Cd5Mg2Te7 (R3m) | hybrid DFT (HSE06) | volume 34.8 Å³ per atom
K₂N₆TaZr (P4/mmm), P4/mmm-type order, 67% pairs of dissimilar atoms | r²SCAN+SOC | volume 15.0 Å³ per atom
Mg2Sc2O5 (P63/mmc) | MACE-MPA-0 (machine-learned potential) | volume 12.5 Å³ per atom
N₇Ru₅VZr (R3m) | DFT (r2SCAN) | volume 10.3 Å³ per atom
Al₃Hf₂Mn₄ (P3̄m1) | DFT-PBEsol | volume 13.8 Å³ per atom
Bi₂HfP₂Ti₃ (P3m1) | DFT (LDA) | volume 18.4 Å³ per atom
Mg₆Pb₂SSe₄Te₃ (Fmm2) | DFT (r2SCAN) | volume 31.2 Å³ per atom
Ca₄SSe₃ (R3̄m) | PET-MAD-S 1.6 (machine-learned potential) | volume 25.5 Å³ per atom
TaMo2S3Se3 (Cm) | HSE06+D3(BJ) | volume 18.1 Å³ per atom
Al₅Ni₂RuTi₂ (P4/mmm) | DFT (r2SCAN) | volume 13.9 Å³ per atom
FeGeTi (P6₃/mmc) | MACE-MPA-0 (machine-learned potential) | volume 13.7 Å³ per atom
C₄Nb₂Ti₃ (C2/m) | PET-MAD-S 1.6 (machine-learned potential) | volume 11.7 Å³ per atom
titanium disulfide (TiS₂) (Pa3̄) | DFT (LDA) | volume 17.0 Å³ per atom; vs experiment: TiS2 (C2/m): volume = 39.12 Å³/atom (diffraction)
F₆Li₂Te (P312) | DFT (r2SCAN) | volume 11.8 Å³ per atom
CdHg3Zn4Se8 (P3m1), -0.8% biaxial strain in the (10-10) plane | DFT (r2SCAN) | volume 25.7 Å³ per atom
PtPd3P (C2/m) | optB86b-vdW | volume 15.2 Å³ per atom